First-principles data

[HSE] Ba₂Th₂SbAs₃ (No. 166): theoretical smallest direct band-gap energy E_g,dir = 0.44 eV, theoretical band gap including spin-orbit coupling = 0.25 eV
[GGA-PBEsol] Mg5Rh6As6 (Im-3m): mean atomic volume = 16.1 A^3/atom
[evGW0] La₄O₄SeS₂ (No. 38): theoretical E_gap = 4.04 eV
[r2SCAN+rVV10] MnSnSb2 (I-42d): formation energy = -0.01 eV atom⁻¹
[GGA-PBEsol] Pt₁₁Ge₆ (platinum germanide) (No. 115), (103) surface plane: surface energy σ = 1.20 J m-2
[RPBE] NiPt₃Zn₄ intermetallic (No. 139), (101) surface plane: E_ad of C using RPBE = 3.21 eV, energy of adsorption of CH₃ (GGA-RPBE) = 0.83 eV, RPBE adsorption energy difference ΔE_C − ΔE_CH₃ = 2.38 eV
[r2SCAN+rVV10] Gd₃RuO₇ (gadolinium ruthenium oxide) (No. 63) (remark: the magnetic order is undecided): max. atomic moment = 6.87 μ_B, magnetization = 0.33 T, energy advantage of parallel spin alignment over the best alternative arrangement = -8 meV per magnetic atom
[r²SCAN] Ti₄Ge₃N₈ (No. 166): ρ = 5.51 g/cm3, energy of cohesion = 5.53 eV atom⁻¹, density of states at the Fermi level = 0.365 per eV per atom
[r2SCAN+U] CaMn3O4 (Pm-3m): modulus of rigidity = 77 GPa, tensile modulus = 197 GPa
[G₀W₀@r2SCAN] Ga₂P₂HCl (No. 31): theoretical G₀W₀ quasiparticle band gap = 3.22 eV
[r²SCAN] SrRuO3 (Cmcm): ρ = 6.47 g/cm3, formation energy ΔE_cp relative to the most competing phases = 33 meV atom⁻¹, energy of cohesion = 5.34 eV atom⁻¹; vs measured: SrRuO3 (orthorhombic, Pnma): density 6.484 g/cm³
[HSE] Ga2ZrSe4 (P63/mmc): formation energy = -1.06 eV atom⁻¹
[r2SCAN+rVV10] RbIr₂B₂ (rubidium iridium boride) (No. 139): compression modulus = 76 GPa
[r²SCAN] Tc₃P (technetium phosphide) (No. 82), (110) surface plane, slab: large: E_ad of N using r²SCAN = -0.13 eV, E_ad of O using r²SCAN = -0.25 eV, r²SCAN adsorption energy difference ΔE_N* − ΔE_O* = 0.12 eV
[r²SCAN] CeTbSe₃ (cerium terbium selenide) (No. 161) (remark: 4f moments left out): magnetization M = 0.00 μB/atom
[r2SCAN+rVV10] V2W2O11 (C2/m): formation energy = -2.39 eV atom⁻¹
[GGA-PBEsol] hafnium mononitride (No. 194): mean atomic volume = 11.6 A^3/atom; vs measured: HfN (Fm-3m): volume 11.53 Å³/atom (diffraction)
[r²SCAN] BaSiSe3 (Pnma): magnetization M = 0.00 μB/atom
[G0W0 with spin-orbit coupling] La3SbTe3 (P213): theoretical E_gap = 1.15 eV
[r²SCAN] LaThB₄C₂ (No. 166): formation energy = -0.57 eV atom⁻¹
[HSE] GeSi₂O₆ (No. 136): theoretical smallest direct band-gap energy E_g,dir = 5.95 eV
[HSE] In₇As₅Te₃ (No. 9): theoretical E_gap = 0.34 eV
[r2SCAN, against HSE06's band edges] cation-ordered orthorhombic zinc titanium nitride, aluminum substitutional on titanium (Al_{Ti}): donor level below the CBM = 3.16 eV, deepest defect level measured from the nearest band edge = 0.38 eV, acceptor level above the VBM = 0.38 eV
[r²SCAN] β-Li3N (P63/mmc): compression modulus = 71 GPa
[HSE] In₂SeS₂ (No. 8): theoretical E_gap = 0.92 eV
[r2SCANh] Tl3BaSr8PdNb11O40 (Pm): magnetization M = 0.00 μB/atom
[r2SCAN+rVV10] LiCu₂PSe₄(101) surface (No. 82) (remark: may be polar): surface energy σ = 0.58 J m-2
[r²SCAN] lanthanum niobate (No. 36) (remark: without LO-TO splitting): highest optical phonon frequency at Γ = 804 cm^-1; vs measured: LaNbO4 (C2/c): highest zone-centre phonon 803 cm⁻¹ (at room temperature, by Raman spectroscopy, on a polycrystal)
[r2SCAN+U] Y₇Ni₈AlF₄₀ (yttrium nickel aluminum fluoride) (No. 3): max. atomic moment = 1.75 μ_B, magnetization = 0.00 T, energy advantage of parallel spin alignment over the best alternative arrangement = -8 meV per magnetic atom
[r²SCAN] Ni₂Al₂Si (nickel aluminum silicide) (No. 164), (011̄2) surface plane, spin polarization neglected: workfunction = 4.87 eV
[r²SCAN] LiPaO₃ (lithium protactinium oxide) (No. 63): formation energy = -3.41 eV atom⁻¹
[r²SCAN] LuMn₂₆Co₂₇ intermetallic (No. 221): mean atomic volume = 11.8 A^3/atom